Computed values

* chalcopyrite BeGeN₂, +2.4% (001) biaxial strain, out-of-plane dimension fixed: HSE06 computed smallest valence-to-conduction band gap at the same k-point 4.394 eV [lab value: unstrained BeGeN2 (Pmc21): band gap = 4.9 eV (powder, diffuse reflectance)]
* Zn₃Be₃Se₅Te (space group P3m1): r2SCAN enthalpy of formation -0.78 eV per atom